{"formula": "Ge2SnCl8", "sg": "C2/m", "xc": "HSEsol", "calculated band gap [eV]": 2.65}
{"formula": "Hf3Rh2PdGaAl2", "sg": "Amm2", "xc": "PBEsol", "volume [Å³ per atom]": 16.6}
{"formula": "Ni3Sn2Sb2", "sg": "P1, #1", "case": "neutral antisite Ni on the Sb sublattice (5-fold site), 35-atom cell, μi = μi(pure element)", "xc": "HSE06", "remark": "doubtful: it includes the strain energy of another functional's geometry", "defect formation energy [eV]": 1.02}
{"formula": "TiRu5Si4", "sg": "P4/mmm, #123", "xc": "r2SCAN", "lattice constant a [Å]": 2.947, "lattice constant c [Å]": 14.69}
{"formula": "RbNa2Au3Bi2", "sg": "R-3m, #166", "case": "Ba on the Rb site, substituted fraction x = 1/4", "xc": "PBEsol", "substitution energy [eV]": -1.04}
{"formula": "SiC (silicon carbide)", "sg": "P3m1, #156", "case": "Ru on the Si site (site 5 of 5), substituted fraction x = 1/20", "xc": "DD-PBE0", "calculated widest gap near the Fermi level [eV]": 1.434, "calculated gap between filled and empty levels [eV]": 1.434, "measured": "undoped SiC (6H, P63mc): band gap 3.0 eV (298 K)"}
{"formula": "TiIrRh2", "sg": "P4/mmm, #123", "xc": "PET-MAD-S 1.6 (machine-learned potential)", "energy of mixing from TiIr3 and TiRh3 in the Pm-3m structure [meV/atom]": -5.820}
{"formula": "Si2CN4", "sg": "Pc, #7", "case": "Fe on the Si site, substituted fraction x = 1/8", "xc": "HSE06", "lattice constant a [Å]": 7.227, "lattice constant b [Å]": 5.557, "lattice constant c [Å]": 4.931, "mean distance from the doped site to its 4 nearest neighbours [Å]": 1.904, "change in volume per atom [%]": 2.297}
{"formula": "(100) MgZr3 surface", "sg": "Pmmn, #59", "case": "slab thickness = 10.3 Å", "xc": "r2SCAN", "density of states within about 0.2 eV of the Fermi level [states/eV per atom]": 1.054}
{"formula": "L12 PdCu3", "sg": "Pm-3m", "case": "Mg substituting for Pd, 1 in 8", "xc": "PBEsol", "remark": "doubtful", "density of states within about 0.4 eV of the Fermi level [states/eV per atom]": 0.314}
{"formula": "MnP-type zirconium monotelluride", "xc": "r2SCAN", "volume [Å³ per atom]": 24.8, "measured": "volume 24.20 Å³/atom (293 K, diffraction)"}
{"formula": "La5Ag2In", "sg": "I4/mcm, #140", "case": "neutral La interstitial, supercell size: 32 atoms", "xc": "LDA", "density of states within about 0.4 eV of the Fermi level [states/eV per atom]": 1.197}